Crystal; Symmetry; System; Method; Result; measured
Ni3Si; I4/mmm; -; r²SCAN; "crystallographic density Dx 8.117 g/cc; ⟨dNN⟩ 2.429 Å; a-axis lattice constant 3.548 Å; lattice parameter c 6.637 Å; d_min(Ni–any atom) 2.429 Å"; Ni3Si (Pm-3m): density 7.87 g/cm³
SP2O6F2; P-3; -; HSE06+D3; "crystallographic density Dx 2.786 g/cc; ⟨dNN⟩ 1.555 Å; a-axis lattice constant 4.798 Å; lattice parameter c 6.815 Å; mean S-site bond distance (CN = 6) 1.901 Å"; -
ScBr2I; C2/m; pressurized to 2 GPa; r2SCAN+D3(BJ); "crystallographic density Dx 4.595 g/cc; ⟨dNN⟩ 2.675 Å; mean Sc-site bond distance (CN = 2) 2.618 Å"; -
ZrTa3Nb4; P4/mmm; -; GGA-PBEsol; "crystallographic density Dx 11.57 g/cc; ⟨dNN⟩ 2.848 Å; a-axis lattice constant 4.670 Å; lattice parameter c 6.616 Å; mean Zr-site bond distance (CN = 8) 2.888 Å"; -
ordered Sc0.5In0.5N; P4/nmm; -; r²SCAN; "crystallographic density Dx 6.448 g/cc; ⟨dNN⟩ 2.249 Å; a-axis lattice constant 3.246 Å; lattice parameter c 9.182 Å; mean In-site bond distance (CN = 6) 2.311 Å"; -
InBPSb; R3m; -; r²SCAN; "crystallographic density Dx 5.365 g/cc; ⟨dNN⟩ 2.332 Å; a-axis lattice constant 3.514 Å; lattice parameter c 48.34 Å; mean B-site bond distance (CN = 4) 2.183 Å"; -
ordered Zr0.25Ti0.75S2; R-3m; -; r2SCAN+D3(BJ); "crystallographic density Dx 3.296 g/cc; ⟨dNN⟩ 2.438 Å; a-axis lattice constant 6.957 Å; lattice parameter c 17.72 Å; mean S-site bond distance (CN = 3) 2.455 Å"; -
SrZrO3; R3c; -; GGA-PBEsol; "crystallographic density Dx 5.486 g/cc; ⟨dNN⟩ 2.167 Å; a-axis lattice constant 5.809 Å; lattice parameter c 14.10 Å; mean Sr-site bond distance (CN = 6) 2.697 Å"; SrZrO3 (Pnma): density 5.48 g/cm³
ScSb3Ga4O12; P2; -; HSE06; "crystallographic density Dx 5.594 g/cc; ⟨dNN⟩ 1.888 Å; a-axis lattice constant 4.961 Å; b 9.985 Å; lattice parameter c 5.283 Å; β angle of the conventional unit cell 92.17 degrees"; -
Ag2GaBTeSe3; P1; -; GGA-PBEsol; "crystallographic density Dx 6.127 g/cc; ⟨dNN⟩ 2.273 Å; a-axis lattice constant 5.753 Å; b 5.986 Å; lattice parameter c 6.550 Å; mean nearest-neighbor distance dNN(Se) 2.067 Å"; -
Zn6HfO8; Fm-3m; -; r²SCAN; "crystallographic density Dx 7.239 g/cc; ⟨dNN⟩ 2.114 Å; a-axis lattice constant 8.623 Å; mean Hf-site bond distance (CN = 6) 2.067 Å"; -
Zr2RuPd; Fm-3m; -; r²SCAN; "crystallographic density Dx 9.020 g/cc; ⟨dNN⟩ 2.857 Å; a-axis lattice constant 6.597 Å; mean Zr-site bond distance (CN = 8) 2.857 Å"; -
V3IrRh2; C2/m; -; r²SCAN; "crystallographic density Dx 11.31 g/cc; ⟨dNN⟩ 2.626 Å; a-axis lattice constant 8.206 Å; b 3.861 Å; lattice parameter c 5.288 Å; β angle of the conventional unit cell 105.0 degrees"; -
V3Al; Pm-3n; -; r²SCAN; "crystallographic density Dx 5.446 g/cc; ⟨dNN⟩ 2.464 Å; a-axis lattice constant 4.786 Å; mean Al-site bond distance (CN = 12) 2.676 Å"; a = 4.83 Å (X-ray powder diffraction)
SrMg6Al2; P4/mmm; -; r²SCAN; "crystallographic density Dx 2.185 g/cc; ⟨dNN⟩ 2.934 Å; a-axis lattice constant 4.603 Å; lattice parameter c 10.31 Å; mean Sr-site bond distance (CN = 16) 3.630 Å"; -
Si5GeP8; Cc; -; r²SCAN; "crystallographic density Dx 2.638 g/cc; ⟨dNN⟩ 2.239 Å; a-axis lattice constant 9.712 Å; b 16.86 Å; lattice parameter c 7.086 Å; β angle of the conventional unit cell 90.46 degrees"; -
HgGa2Se4; P-42m; -; HSE06; "crystallographic density Dx 5.915 g/cc; ⟨dNN⟩ 2.469 Å; a-axis lattice constant 5.517 Å; lattice parameter c 6.049 Å; mean Hg-site bond distance (CN = 4) 2.654 Å"; HgGa2Se4 (I-4): density 6.1 g/cm³ (direct experimental density, not x-ray)
half-Heusler ZrPdGe; F-43m; -; GGA-PBEsol; "crystallographic density Dx 7.937 g/cc; ⟨dNN⟩ 2.638 Å; a-axis lattice constant 6.093 Å; mean Ge-site bond distance (CN = 4) 2.638 Å"; -
Na2BrCl; P4/mmm; 1 + 1 superlattice; r²SCAN; "crystallographic density Dx 2.786 g/cc; ⟨dNN⟩ 2.885 Å; a-axis lattice constant 4.080 Å; lattice parameter c 5.776 Å; mean separation ⟨d⟩ between bromine and its 6 closest neighbors 2.886 Å; mean separation ⟨d⟩ between chlorine and its 6 closest neighbors 2.886 Å"; -
Zn4OTe3; P-43m; under biaxial strain of -1.5% in the (001) plane; r²SCAN; "crystallographic density Dx 5.918 g/cc; ⟨dNN⟩ 2.279 Å; smallest first-neighbour distance of oxygen 2.069 Å; longest O–X distance (X = first-shell neighbor) 2.069 Å; strain perpendicular to the (001) plane 1.815 %"; -
TiSnPt2S7Te; Cm; -; r²SCAN; "crystallographic density Dx 5.723 g/cc; ⟨dNN⟩ 2.419 Å; a-axis lattice constant 11.72 Å; b 7.331 Å; lattice parameter c 7.200 Å; β angle of the conventional unit cell 121.5 degrees"; -
ZrRuSi2; R-3m; -; r²SCAN; "crystallographic density Dx 6.566 g/cc; ⟨dNN⟩ 2.506 Å; a-axis lattice constant 4.000 Å; lattice parameter c 13.60 Å; mean Ru-site bond distance (CN = 6) 2.405 Å"; -
Ra2SO; Imm2; -; r²SCAN; "crystallographic density Dx 6.902 g/cc; ⟨dNN⟩ 2.884 Å; a-axis lattice constant 4.121 Å; b 15.48 Å; lattice parameter c 7.542 Å; mean separation ⟨d⟩ between oxygen and its 6 closest neighbors 2.898 Å"; -
Be2Ge2P3Sb; C2; -; r²SCAN; "crystallographic density Dx 4.081 g/cc; ⟨dNN⟩ 2.247 Å; a-axis lattice constant 11.97 Å; b 5.355 Å; lattice parameter c 5.360 Å; β angle of the conventional unit cell 116.5 degrees"; -